DFT results

With PBE+D4, we obtain for cubic diamond (C) ((001) in-plane biaxial strain of -1.5%) a volume of 5 Å³ per atom. Measurements on unstrained C (Fd-3m) find a volume of 5.67 Å³/atom (303 K, diffraction).

Calculations on AuFeV2 (P4/mmm, No. 123) (under an applied pressure of 12 GPa) with PBEsol yield a volume of 13 Å³ per atom.

With PBE, we obtain for GdNdO6V2 (P4/mmm, No. 123) a volume of 11 Å³ per atom.

With PBEsol, we obtain for HfNbSi8Ti2 (Amm2, No. 38) ((001) in-plane biaxial strain of +4.5%) a volume of 15 Å³ per atom.

With PET-OMat-S (machine-learned potential), we obtain for rock-salt PbSe (Fm-3m) (-1.6% biaxial strain in the (001) plane) a volume of 29 Å³ per atom. As measured, unstrained PbSe (Fm-3m) has a volume of 28.71 Å³/atom (diffraction).

Calculations on Ga2N3Y (P3m1, No. 156) with PBE yield a volume of 14 Å³ per atom.

Calculations on Cd2TeS (Cm) with LDA yield a volume of 29 Å³ per atom.

Calculations on alpha-AlLiO2 (R-3m, No. 166) ((0001) in-plane biaxial strain of +0.75%) with PBEsol+D3(BJ) yield a volume of 8 Å³ per atom. As measured, unstrained AlLiO2 (P41212) has a volume of 10.43 Å³/atom (345 K, diffraction).

With SevenNet-l3i5 (machine-learned potential), we obtain for Mn2SSe (P-6m2) (remark: doubtful: it relaxed to a cell whose proportions differ from the given one's by over 8%) a volume of 18 Å³ per atom.

With SevenNet-l3i5 (machine-learned potential), we obtain for HfTa2 (Fd-3m, No. 227) a volume of 20 Å³ per atom.

Calculations on AuIn (Pm-3m, No. 221) with PET-OMat-S (machine-learned potential) yield a volume of 22 Å³ per atom.

Calculations on CuNaSe (P4/nmm, No. 129) with PET-OMat-S (machine-learned potential) yield a volume of 19 Å³ per atom. Experiment gives CuNaSe (P4/nmm) a volume of 19.11 Å³/atom (diffraction).